In the lab, BaNi2(AsO4)2 (R-3) shows an ordered moment of 2 μB (for Ni, 4.2 K, neutron diffraction). BaNi2(AsO4)2 (space group #148) was studied in r2SCAN+U, where its largest on-site spin moment (sphere-integrated) equals 1.71 μ_B.
Within r2SCAN, Tl2MgMnO6 (space group #146) is found to have a largest on-site spin moment (sphere-integrated) of 2.49 μ_B.
Within r2SCAN, V7Cr (space group #139) is found to have a largest on-site spin moment (sphere-integrated) of 0.53 μ_B.
Within r2SCAN+U, layered double perovskite BaLaCo2O6 is found to have a largest on-site spin moment (sphere-integrated) of 2.70 μ_B.
Within r2SCAN, HfTi6Sn6 (space group #191) is found to have a largest on-site spin moment (sphere-integrated) of 0.71 μ_B.
Within r2SCAN+U, BaSr3Cu8(BO3)8 (space group #16) is found to have a largest on-site spin moment (sphere-integrated) of 0.68 μ_B, an avg. spin splitting (VBM − 1 eV to VBM) of 0.018 eV, a mean spin-splitting energy over the first 1 eV of the unoccupied bands of 0.008 eV and an energy of the most stable non-altermagnetic spin configuration with respect to the most stable altermagnetic one of 0.1 meV per magnetic atom.
Within r2SCAN+rVV10, Na3Bi2NpSe6 (space group #12) is found to have a largest on-site spin moment (sphere-integrated) of 3.74 μ_B.
Within r2SCAN+U, orthorhombic GdCrO3 is found to have a largest on-site spin moment (sphere-integrated) of 6.85 μ_B, an avg. spin splitting (VBM − 1 eV to VBM) of 0.019 eV, a mean spin-splitting energy over the first 1 eV of the unoccupied bands of 0.007 eV and an energy of the most stable non-altermagnetic spin configuration with respect to the most stable altermagnetic one of 0.4 meV per magnetic atom.
BaCo(AsO4)2 (space group #148) was studied in r2SCAN+U, where its largest on-site spin moment (sphere-integrated) equals 0.96 μ_B.
Within r2SCAN+U, NaFeP2O7 (space group P21/c) is found to have a largest on-site spin moment (sphere-integrated) of 4.05 μ_B, an avg. spin splitting (VBM − 1 eV to VBM) of 0.019 eV, a mean spin-splitting energy over the first 1 eV of the unoccupied bands of 0.002 eV and an energy of the most stable non-altermagnetic spin configuration with respect to the most stable altermagnetic one of 0.3 meV per magnetic atom.
Cs2AgFeBr6 (space group #225) was studied in r2SCAN+U+rVV10, where its largest on-site spin moment (sphere-integrated) equals 3.94 μ_B.
NiPt12Zn3 (space group #123) was studied in r2SCAN, where its largest on-site spin moment (sphere-integrated) equals 0.99 μ_B.